Simulation summary

Crystal  Space group  Case  Functional  Remark  Volume [Å3/atom]  experimental value
Re2YSiC  Cmcm, #63  (001) biaxial strain, ε = -1%  PBE  -  15.5  -
spinel Fe2CoO4  Fd-3m, #227  -  MACE-MPA-0 (machine-learned potential)  -  11.4  -
Ni2PBr  P-6m2  -  SevenNet-0 (machine-learned potential)  -  15.4  -
BiInNi2  Pmn21, #31  +2.4% [010] uniaxial strain  PBE  -  18.2  -
SiO2  P1, #1  -  PET-MAD-S 1.6 (machine-learned potential)  -  17.0  volume 14.74 Å³/atom (diffraction)
half-Heusler PdScSb  -  (110) biaxial strain, ε = +1.5%  PBE  -  22.3  -
rock-salt VO  Fm-3m  -  r2SCAN  -  9.0  volume 8.74 Å³/atom (diffraction)
rock salt KF  -  under 2.5 GPa pressure  PBEsol  -  17.5  KF (Fm-3m) at ambient pressure: volume 19.11 Å³/atom (diffraction)
ZrHf3O8  Pmm2, #25  (001) biaxial strain, ε = -1.6%  PET-OMat-S (machine-learned potential)  -  11.0  -
Hg4Se3Te  P3m1, #156  -  PBEsol  -  30.4  -
B2 MnHg  -  -  RPBE  -  18.5  volume 18.38 Å³/atom (diffraction)
ZrHfBa2O6  Fm-3m, #225  -  PBEsol  -  14.4  -
Na2Sb2TeSe3  Pm  -1% biaxial strain in the (001) plane  PET-OMat-S (machine-learned potential)  -  27.7  -
GaInSeTe  P-6m2, #187  (0001) biaxial strain, ε = +0.5%  PBE+D3(BJ)  -  29.8  -
P  Cmce, #64  under 1 GPa pressure  r2SCAN+D3(BJ)  doubtful: it relaxed to a cell whose proportions differ from the given one's by over 8%  18.7  P (Cmce) at ambient pressure: volume 19.03 Å³/atom (293 K, diffraction)
Mo2N  I41/amd, #141  +1% [001] uniaxial strain  CHGNet 0.3.0 (machine-learned potential)  -  12.2  unstrained Mo2N (I41/amd): volume 11.76 Å³/atom (diffraction)